Computed values

1. YIn3Al2N6 (Cm): rev-vdW-DF2 volume 14 Å³ per atom
2. Mg3ZnO4 (Cmmm): RPBE volume 10 Å³ per atom
3. W2SeTe3 (P-3m1), P = 1 GPa: r2SCAN+D3(BJ) volume 24 Å³ per atom
4. InGaO3 (I4/mcm): PBE volume 11 Å³ per atom [measured: InGaO3 (P63/mmc): volume 11.42 Å³/atom (diffraction)]
5. 1T-TiSe2 (P-3m1), +1% biaxial strain in the (0001) plane: rev-vdW-DF2 volume 22 Å³ per atom [measured: unstrained TiSe2 (P-3m1): volume 21.80 Å³/atom (diffraction)]
6. TiCoCuAl (Pmm2): optB86b-vdW volume 13 Å³ per atom
7. BaSrHfTiO6 (F-43m), (001) biaxial strain, ε = -0.8%: PBEsol volume 13 Å³ per atom
8. NbS2 (P-3m1): LDA volume 18 Å³ per atom
9. hexagonal CsMgCl3, uniaxial strain ∥ [0001]: +1.5%: PBE volume 30 Å³ per atom
10. tetragonal WSi2 (I4/mmm), uniaxial strain ∥ [100]: -2.25%: optB88-vdW volume 14 Å³ per atom [measured: unstrained WSi2 (I4/mmm): volume 13.48 Å³/atom (diffraction)]
11. TaWCN (P31m): PBEsol volume 11 Å³ per atom
12. RbZn2AsSe (I-4m2): r2SCAN+D3(BJ) volume 28 Å³ per atom
13. RuS2 (P63/mmc): PBE+D3(BJ) volume 17 Å³ per atom [measured: RuS2 (Pa-3): volume 14.72 Å³/atom (diffraction)]
14. cubic perovskite NdCoO3: PBE (remark: not the ground state) volume 11 Å³ per atom [measured: volume 10.72 Å³/atom (diffraction)]
15. Re2MoO9 (P4/mmm): PET-OMat-S (machine-learned potential) volume 14 Å³ per atom
16. NiSi (P63/mmc), starting from the NiAs-type structure: vdW-DF2 volume 14 Å³ per atom [measured: NiSi (Pnma): volume 12.09 Å³/atom (diffraction)]